First-principles data

We ran DFT-r2SCAN on Hf substituting for Ti in Sr2TiNbO6 (space group P4/mmm) (1 in 4) and found that its a is 5.659 Å, its length of lattice vector c is 4.003 Å and its relative change in volume per atom is 2.003 %.
We ran HSE03 on Zn2SnO4 (space group Pbam) and found that its calculated bandgap energy is 2.56 eV.
We ran DFT-PBE on the (0001) facet of Ru3Ga (space group P63/mmc) (6.5 Å thick) and found that its electron work function is 4.74 eV.
When MgZn2O3 (space group Cmc21) is calculated with DFT-HSE06, the calculated bandgap energy is 3.17 eV. When MgZn2O3 (alloy, P63mc) is measured, the band gap is 3.99 eV (film, optical transmission).